rhombohedral F6Tc in R-3 by DFT-PBEsol (remark: doubtful: a missing or small moment may come from starting with too little spin, or none) → theoretical band gap Eg 0.0 eV
tetragonal CrTi2 in I4/mmm, -1.5% biaxial strain in the (001) plane by DFT (LDA) → theoretical band gap Eg 0.0 eV
triclinic Cl3CoCuI in P1 by DFT (LDA) → theoretical band gap Eg 0.0 eV
tetragonal AlKSe2 in I-42d, at 2 GPa by GW (G₀W₀@r²SCAN) → theoretical band gap Eg 4.5 eV
ZrMo2Se4Te2 in Cm by DFT-HSE06 → theoretical band gap Eg 0.0 eV
tetragonal AgLuS2 in I41md, at 6 GPa by mBEEF → theoretical band gap Eg 1.5 eV
tetragonal Al2InLuO6 in P4/mmm, on the lattice of LuBiAl2O6 by rev-vdW-DF2 → theoretical band gap Eg 0.0 eV
rhombohedral GeMo3Nb3Si in R3 by HISS → theoretical band gap Eg 0.0 eV
CaPbSn2O6 in Pmm2 by DFT-PBEsol → theoretical band gap Eg 1.5 eV
monoclinic C2Ge10SiSn3 in Cm by DFT-PBEsol → theoretical band gap Eg 0.0 eV
VAu4 in C2/m by HSE12s → theoretical band gap Eg 0.0 eV
rhombohedral PtRh4Si2 in R-3m by LDA+SOC → theoretical band gap Eg 0.0 eV
monoclinic Se in C2/c, at 8 GPa by rev-vdW-DF2 → theoretical band gap Eg 0.0 eV; vs experiment: Se (hexagonal selenium, P3121) at ambient pressure: band gap = 1.8 eV (quoted experimental value)
hexagonal InPtZr in P-62m by DFT (LDA) → theoretical band gap Eg 0.0 eV
GaSbO4 in C2/m by evGW@r²SCAN → theoretical band gap Eg 4.4 eV
Ga4SnSb2Te in Fmm2, +1.6% biaxial strain in the (001) plane by DFT-r2SCAN → theoretical band gap Eg 0.0 eV
orthorhombic Cd2GeP4Sn in Fmm2 by DFT-HSE06 → theoretical band gap Eg 0.7 eV
rhombohedral PbSn4Te5 in R-3m by TM (remark: doubtful: the gap is so narrow that the bands may be crossed or inverted) → theoretical band gap Eg 0.0 eV
monoclinic Ag2HgSe2SiTe2 in Cm, Cm order with 50% unlike pairs by DFT (LDA) → theoretical band gap Eg 0.0 eV
trigonal CdCrIO6 in P-31c by DFT-HSE06 → theoretical band gap Eg 2.8 eV
monoclinic C12H6Te6 in C2/c by rVV10 → theoretical band gap Eg 0.7 eV
tetragonal Ge2Ir2U in I4/mmm by PBEsol+SOC (remark: not the ground state; doubtful) → theoretical band gap Eg 0.0 eV
cubic Cs2F6Pb in Fm-3m, on the lattice of Cs2SnF6 by DFT-HSE06 → theoretical band gap Eg 5.8 eV
tetragonal MnSb2Tb in P4/nmm, +1.2% biaxial strain in the (001) plane by DFT-HSE06 → theoretical band gap Eg 0.0 eV
AlB4N2P3 in R3m by DFT-HSE06 → theoretical band gap Eg 0.0 eV
Y3TaSe7 in Cmcm by r²SCANh → theoretical band gap Eg 1.2 eV
1T-ZrTe2 in P-3m1, +1.6% uniaxial strain along [1-100], other dimensions held by HSE06+D3(BJ) → theoretical band gap Eg 0.0 eV
hexagonal CSe2 in P63/mmc, at 4 GPa by DFT-HSE06 → theoretical band gap Eg 0.0 eV
CuInTe2 in Pmn21, -3% biaxial strain in the (001) plane by HISS → theoretical band gap Eg 0.7 eV; vs experiment: unstrained CuInTe2 (chalcopyrite, I-42d): band gap = 0.95 eV (298 K)
tetragonal BaIrNiSi2 in I-4m2 by SCAN+rVV10 → theoretical band gap Eg 0.0 eV
triclinic C6H3I2NSe3 in P-1, +3% uniaxial strain along [010] by r²SCAN+D3(BJ) → theoretical band gap Eg 0.5 eV
Ge4Si7C in P3m1, -1.5% biaxial strain in the (0001) plane by HISS → theoretical band gap Eg 0.3 eV